First-principles data

MnGaAl2 in P42/mnm / r2SCAN meta-GGA / volume 16.3 Å^3/atom
Bi3ScS6 in R-3 / r2SCAN+rVV10 / volume 26.0 Å^3/atom
Pb2Te3 in C2/c / r2SCAN+rVV10 / volume 34.0 Å^3/atom
Sr3AlP3 in Cmce / r2SCAN+rVV10 / volume 26.5 Å^3/atom
Y2MgS3 in P-3m1 / r2SCAN meta-GGA / volume 20.1 Å^3/atom
Li5Ni2O2F5 in I4/mmm / r2SCAN+U / volume 8.5 Å^3/atom
Sc2TiPt3 in Immm / revTPSS / volume 17.3 Å^3/atom
BaPt2Al in Pmmn / r2SCAN meta-GGA / volume 23.7 Å^3/atom
Rb2Mg2S3 in C2/m / HSE06 hybrid DFT / volume 27.9 Å^3/atom
InSn2S4 in Cmmm / r2SCAN meta-GGA / volume 24.2 Å^3/atom
Pr4Te3Se in R-3m / r2SCAN+rVV10 / volume 31.2 Å^3/atom
Li2AuGa in F-43m / r2SCAN meta-GGA / volume 14.7 Å^3/atom; vs measured: volume 14.81 Å³/atom (diffraction)
HfNbAs in Pnma / r2SCAN meta-GGA / volume 17.9 Å^3/atom
wollastonite-type CaGeO3 / HSE06 hybrid DFT / volume 14.6 Å^3/atom; vs measured: volume 14.31 Å³/atom (diffraction)
TiW in Fd-3m / r2SCAN meta-GGA / volume 16.1 Å^3/atom
Li3Cu3Ga2 in R3m / r2SCAN meta-GGA / volume 12.7 Å^3/atom
In3GaP4 in P-43m / r2SCAN+rVV10 / volume 27.4 Å^3/atom
CeRuC2 in Amm2 / r2SCAN meta-GGA / volume 14.1 Å^3/atom
LaPdIn5 in P4/mmm / r2SCAN+rVV10 / volume 24.3 Å^3/atom
As3Te2S in P-3m1 / rVV10 / volume 26.3 Å^3/atom
Sn4SbTe7 in P-3m1 / r2SCAN+rVV10 / volume 32.1 Å^3/atom
D0a MoNi3 / r2SCAN meta-GGA / volume 11.5 Å^3/atom; vs measured: volume 11.90 Å³/atom (diffraction)
Zr3In in Pm-3m / r2SCAN meta-GGA / volume 22.3 Å^3/atom; vs measured: volume 22.18 Å³/atom (diffraction)
LiGe3SbSe5 in R3m / r2SCAN+rVV10 / volume 22.8 Å^3/atom